First-principles data

With GGA-PBEsol, we obtain for rock-salt lead(II) sulfide a G_VRH of 33.07 GPa, a Young's modulus (Voigt–Reuss–Hill average) of 83.84 GPa, an elastic tensor component C11 of 148.6 GPa, an elastic tensor component C12 of 15.82 GPa, an elastic tensor component C44 of 19.90 GPa and a Poisson's ratio (Hill) of 0.268. In the lab, it shows a shear modulus of 34.3 GPa (treated as isotropic solid), a Young's modulus of 84 GPa (cubic, 293 K, polycrystal average from single-crystal data), a C11 of 124 GPa (galena, 298 K), a C12 of 29.8 GPa (300 K), a C44 of 25 GPa (single crystal) and a Poisson's ratio of 0.267 (treated as isotropic solid). Calculations on orthorhombic HfZrRh2Pd2Ag2 in Pmmm ((1+1) SL) with PET-OMAD-S (machine-learned potential) yield a G_VRH of 80.00 GPa, a Young's modulus (Voigt–Reuss–Hill average) of 208.4 GPa, a Poisson's ratio (Hill) of 0.303, a polycrystalline longitudinal sound velocity of 4.875 km s⁻¹, an isotropic aggregate VS of 2.594 km s⁻¹ and an elastic-constant Debye temperature TD of 344.0 K. Calculations on Mg2Si in Fm-3m with GGA-PBEsol yield a G_VRH of 46.30 GPa, a Young's modulus (Voigt–Reuss–Hill average) of 109.1 GPa, an elastic tensor component C11 of 119.2 GPa, an elastic tensor component C12 of 25.27 GPa, an elastic tensor component C44 of 45.87 GPa and a Poisson's ratio (Hill) of 0.178. In experiments on it, the shear modulus is 47.6 GPa (Voigt average from measured stiffnesses), the Young's modulus is 110 GPa (resonant ultrasound), the C11 is 121 GPa, the C12 is 22 GPa, the C44 is 46.4 GPa (sound velocities) and the Poisson's ratio is 0.18. With GGA-PBEsol, we obtain for AlGaN2 in P3m1 (1 + 1 superlattice) a G_VRH of 112.9 GPa, a Young's modulus (Voigt–Reuss–Hill average) of 284.3 GPa, a Poisson's ratio (Hill) of 0.258, an empirically predicted hardness HV of 17.05 GPa, a polycrystalline longitudinal sound velocity of 8.552 km s⁻¹ and an isotropic aggregate VS of 4.881 km s⁻¹.